crystal & symmetry & system & experiment & theory & remark & result \\
\hline
Ga₃NP₂ & #36 & uniaxial strain ∥ [001]: +2.4%, transverse dimensions constant & - & DFT-PBEsol & - & theoretical direct band gap 1.391 eV \\
cubic perovskite HfO₃Pb & - & optimized from Pm-3m input geometry & HfO3Pb (perovskite, Pbam): band gap 3.4 eV (optical measurement) & hybrid DFT (HSE06) & - & theoretical bandgap 3.5 eV \\
Sn & Pm-3m & - & Sn (α (gray tin), Fd-3m): band gap 0.0 eV (zero-gap) & vdW-DF2 & - & theoretical bandgap 0.0 eV \\
CFe₄ & #221 & spin polarization neglected & - & DFT (LDA) & doubtful & lattice parameter a 3.602 Å; mass density 8.364 g/cc; mean nearest-neighbour (NN) spacing 1.950 Å \\
CaNi₄O₈ & #166 & - & - & PW91 & - & net magnetization 0.1 Bohr magnetons per atom \\
Ba₂O₆TaTi & #123 & (100)-plane biaxial strain: -1% & - & DFT-PBE & - & volume per atom 13 Å3/atom \\
Al₂BGaSb₄ & #8 & - & - & PET-MAD-S 1.6 (machine-learned potential) & - & G_VRH 36.71 GPa; modulus of elasticity (Hill average) 91.50 GPa; Hill-averaged Poisson ratio 0.246; empirically estimated Vickers hardness 5.543 GPa; longitudinal wave velocity of the polycrystalline aggregate 4.702 km s⁻¹; polycrystalline shear wave velocity 2.728 km s⁻¹ \\
Mg2PbPBr3 & P4/mmm & - & - & rSCAN & - & theoretical bandgap 0.0 eV \\
Mg₂Si & #225 & - & formation enthalpy -67 kJ/mol & DFT-PBEsol & - & E_form -0.2 eV atom⁻¹ \\
GaTe & - & 2D sheet, biaxial in-plane strain ε = -1% & - & HSE06@PBE & - & theoretical bandgap 2.2 eV \\
C₃Si₅ & #215 & (001)-plane biaxial strain: -3% & - & DFT-PBE & - & volume per atom 12 Å3/atom \\
GaSb & #166 & - & - & DFT-PBE & - & volume per atom 31 Å3/atom \\